Crystal	Symmetry	Case	experimental value	Theory	Average volume per atom [A^3/atom]
BaSrCdAs2	No. 36	biaxial ε_∥ = -1%, (001) plane	-	DFT-r2SCAN	30
low cristobalite (SiO2)	-	biaxial ε_∥ = +0.5%, (001) plane	unstrained SiO2 (P41212): volume = 14.27 Å³/atom (diffraction)	non-SCC DFTB (tight binding)	14
Ti2GaB6	No. 166	-	-	WC	9
TaW2S4	No. 12	-	-	DFT-PBEsol	16